First-principles data

At the DFT-r2SCAN level, CoPtGeSi (space group Pmc2$_{1}$, No. 26) shows a lattice parameter a of 3.449 Å, a b-axis lattice constant of 6.065 Å, a c-axis length of 5.325 Å, a density ρ of 10.58 g/cc and a mean nearest-neighbor separation of 2.307 Å.
According to DFT-PBEsol, AgNi$_{2}$Cu$_{3}$ (space group P6/mmm, No. 191) has a ΔE$_{f}$ of 0.22 eV/atom.
According to DFT-PBEsol, Au$_{3}$Zn$_{2}$ (space group I4/mmm, No. 139) has an average volume per atom of 15.6 A^3/atom.
At the DFT-r2SCAN level, BaAl$_{2}$Se$_{2}$Te$_{2}$ (space group Cccm, No. 66) (uniaxial [100] strain of -1%) shows a lowest zone-center optical phonon frequency (negative if imaginary) of 27.64 cm-1, an orientationally averaged electronic relative permittivity ε$_{r}$,∞ of 5.308 and an orientationally averaged refractive index in the long-wavelength limit of 2.304.
According to optB88-vdW, Al$_{3}$PAsSb (space group C222, No. 21) has an average electron effective mass of 0.32 m_e.
According to DFT-r2SCAN, FeO (space group Cmc2$_{1}$, No. 36) (in the CoO lattice) has a density of electronic states g(E) within roughly 0.4 eV on either side of the Fermi level of 0.532 states/eV per atom, a highest zone-center phonon frequency of the computed cell of 427.3 cm-1 and a largest on-site spin moment of 3.479 μB. Measurements on FeO (Fm-3m) find an ordered moment of 4.03 μB (for Fe, for the composition Fe₀.₉₉O, at 8 K, by neutron diffraction, on a powder).
According to DFT-r2SCAN, Cd$_{3}$SnTe$_{4}$ (space group I$\bar{4}$2m, No. 121) has a lowest zone-center optical phonon frequency (negative if imaginary) of 26.02 cm-1.
According to DFT-r2SCAN, Cu$_{2}$HgSnSe$_{2}$Te$_{2}$ (space group Fmm2, No. 42) has an average volume per atom of 27.4 A^3/atom.